Simulation summary

Within r²SCAN0, monoclinic WSrBa2O6 (C2/m, No. 12) (+2.25% (010) biaxial strain) is found to have a computed band gap of 5.32 eV.

Within optPBE-vdW, tetragonal NiMnZr6 (I4/mmm, No. 139) is found to have a DOS near E_F (about ±0.2 eV) of 1.217 states/eV per atom.

Within rVV10, monoclinic ordered Nb0.5Ta0.5S1.75Te0.25 (Pm, No. 6) is found to have a lowest optical phonon frequency at Γ (imaginary shown as negative) of 17.13 cm⁻¹.

Within DFT-PBEsol, triclinic PbIn2HgI3Cl (P1, No. 1) (P1-ordered, unlike-pair fraction 40%) is found to have a formation energy per atom of -0.63 eV/atom.

Within DFT-r2SCAN, trigonal MnAgKCl6 (P312, No. 149) (remark: doubtful) is found to have a unit-cell parameter c of 6.503 Å.

Within DFT-PBEsol, monoclinic PtFe2 (C2/m, No. 12) is found to have an a-axis length of 8.958 Å, a length of lattice vector b of 2.764 Å, a unit-cell parameter c of 6.637 Å, a density ρ of 13.27 g/cc, a mean nearest-neighbor separation of 2.494 Å and a lattice angle β of the conventional cell of 110.9 degrees.

trigonal ScSiSe3 (P-31m, No. 162) was studied in PET-OMAD-S+D3(BJ) (machine-learned potential), where its lowest optical phonon frequency at Γ (imaginary shown as negative) equals 72.81 cm⁻¹.

In the lab, Si3N4 (amorphous) shows an electron mass of 0.5 m_e (film, approximate value). willemite-II Si3N4 (I-43d, No. 220) (+1% (001) biaxial strain) was studied in DFT-r2SCAN, where its average electron effective mass equals 0.58 m_e.

cubic Cr5MgS8 (F-43m, No. 216) was studied in DFT-r2SCAN (remark: doubtful: it includes the strain energy of another functional's geometry), where its formation energy per atom equals -1.12 eV/atom.

Within MACE-MPA-0 (machine-learned potential), rhombohedral AgNiCo3Nb (R3m, No. 160) is found to have a mean atomic volume of 12.8 Å^3/atom.

rhombohedral Sb4Te2S (R-3m, No. 166) was studied in r²SCAN+D3(BJ), where its formation energy per atom equals -0.14 eV/atom.

Within DFT-PBEsol, cubic GaNiRhLi (F-43m, No. 216) is found to have a density ρ of 8.234 g/cc, a mean nearest-neighbor separation of 2.499 Å, an a-axis length of 5.771 Å and an avg. NN distance at the Rh site (8 neighbors) of 2.499 Å.

Cu4Al (R-3m) was studied in EAM (force field), where its mean atomic volume equals 12.4 Å^3/atom.

Within DFT-r2SCAN, tetragonal Cu2Au9Mn (P4/mmm, No. 123) (pressurized to 15 GPa) is found to have a relative volume change of -7.697 %.

Within BEEF-vdW, monoclinic AlCo3WHf2Ge2 (Pm, No. 6) is found to have a computed band gap of 0.00 eV.

hexagonal PdCo4Fe (P6/mmm, No. 191) was studied in mBEEF, where its computed band gap equals 0.00 eV.

YPt2Ge2 (P4/nmm) was studied in DFT-PBEsol, where its bulk modulus B_0 equals 144 GPa.

Within rev-vdW-DF2, monoclinic CdSbO2F (P21/m, No. 11) (+2% axial strain in the [010] direction) is found to have a directional harmonic mean hole mass ⟨1/m_h*⟩⁻¹ of 1.013 m_e, an E_strain of 1.814 meV atom⁻¹ and a uniaxial stress (+ tensile, − compressive) of 1.868 GPa.

Pb5S2SeTe2 (I4mm) (+3% biaxial strain in the (110) plane) was studied in DFT-HSE06, where its computed smallest direct gap equals 1.149 eV.

orthorhombic Ir4FeCr4 (Imm2, No. 44) was studied in DFT-PBEsol, where its mean atomic volume equals 12.5 Å^3/atom.

tetragonal Mo5Ti3 (P4/mmm, No. 123) was studied in DFT-HSE06, where its mean atomic volume equals 15.5 Å^3/atom.

Within DFT-HSE06, tetragonal Fe4PdCo2 (I4mm, No. 107) (-1.6% (110) biaxial strain) is found to have a computed band gap of 0.00 eV.

Within MACE-MPA-0 (machine-learned potential), Ti2Co4InAl (P4/mmm) is found to have a mean atomic volume of 13.2 Å^3/atom.

Rb2MgHgF6 (Fm-3m) was studied in DFT-PBEsol, where its density ρ equals 5.379 g/cc, its mean nearest-neighbor separation equals 2.232 Å, its a-axis length equals 8.571 Å and its avg. NN distance at the Hg site (6 neighbors) equals 2.291 Å.

Ru2RhNi2Ga5 (R-3m) (-0.5% uniaxial strain along [0001]) was studied in DFT-PBEsol, where its computed band gap equals 0.00 eV.

Experimentally, unstrained Mg3BN3 (P63/mmc) has a volume of 12.46 Å³/atom (diffraction). tetragonal Mg3BN3 (P4/mmm, No. 123) (+1% axial strain in the [001] direction) was studied in DFT-PBEsol, where its mean atomic volume equals 10.7 Å^3/atom.

Experimentally, unstrained La2NiO4 (Fmmm) has a density of 7.02 g/cm³ (powder, 298 K, from literature cell parameters, X-ray density). Experimentally, unstrained La2NiO4 (K2MgF4 type, I4/mmm) has a = 3.855, c = 12.652 Å. Within DFT-r2SCAN, La2NiO4 (I4/mmm) (+3% uniaxial strain along [001]) (remark: not the ground state) is found to have an a-axis length of 3.848 Å, a unit-cell parameter c of 12.86 Å, a density ρ of 6.985 g/cc, a mean nearest-neighbor separation of 2.160 Å, a distance from nickel to the closest atom in its first coordination shell of 1.924 Å and a longest Ni bond length in the first coordination shell of 1.924 Å.

Within HSE06+D3, monoclinic ordered GaSe0.5S0.5 (Cm, No. 8) (-3% axial strain in the [100] direction) is found to have a mean atomic volume of 25.1 Å^3/atom.

As measured, Bi2HgS4 (C2/m) has a band gap of 1.41 eV (powder, diffuse reflectance). Within DFT-HSE06, grumiplucite (Bi2HgS4) (C2/m, No. 12) is found to have a computed band gap of 2.06 eV.

orthorhombic ordered Ge0.4Si0.6 (Imma, No. 74) was studied in DFT-r2SCAN, where its computed smallest direct gap equals 0.589 eV.

rhombohedral Ti3Se5Te (R3, No. 146) was studied in rev-vdW-DF2, where its DOS near E_F (about ±0.2 eV) equals 0.393 states/eV per atom.

SrPd2ZnAl (I-4m2) was studied in DFT-HSE06, where its bulk modulus B_0 equals 73 GPa.